Computed values

compound  space group  case  functional  remark  result
MnPdGa  P63/mmc  -  DFT (r2SCAN)  -  net magnetization 1.35 μB per atom
SbAs  Pbam  start: HSE06  G0W0@HSE06 with spin-orbit coupling  -  class margin from G₀W₀ quasiparticle energies 0.12 eV; E_inv (G0W0, negative for inverted bands) 0.12 eV; lasting inversion energy E_inv at the G_0W_0 level 0.12 eV
Na-Zn-Bi compound NaZnBi₆  P2₁/m  -  DFT (r2SCAN)  -  ρ_calc 8.75 g/cm3; energy above the convex hull of competing phases 40 meV atom⁻¹; cohesive energy per atom 2.10 eV/atom; DOS at E_F 0.18 per eV per atom
LaMgSi₂ (lanthanum magnesium silicide)  Cmmm  pH: 7  a Pourbaix diagram (r2SCAN, with tabulated energies of ions and oxides)  -  ΔG_pbx (pH 7, 1.23 V) 8.03 eV/atom; proportion of atoms other than O and H forming aqueous or gaseous species at 1.23 V and pH 7 100 %; Pilling–Bedworth ratio for the O-containing solids formed at pH 7 and 1.23 V 0.0
La₁₂Fe₆Sb (lanthanum iron antimonide)  Im3̄  -  DFT (r2SCAN)  -  bulk modulus K 36 GPa
W3Mn4B4  I4/mmm  -  a learned potential, on a structure that the potential relaxed and DFT didn't  -  equilibrium volume V_0 from ML force field relaxation only (no DFT relaxation) 10.27 Å^3/atom; MLIP formation energy (MLIP-relaxed structure, no DFT relaxation) -0.171 eV/atom; machine-learned force field energy above the hull of competing phases (MLFF-optimised geometry, not optimised by DFT) 176 meV atom⁻¹
La-Th-Pu-Am compound La₅Th₈PuAm  P3m1  -  r2SCAN+rVV10  -  mean atomic volume 32.4 Å^3/atom
BeSeO₄(110) surface  I4̄  -  DFT (r2SCAN)  may be polar  surface energy 0.92 J m-2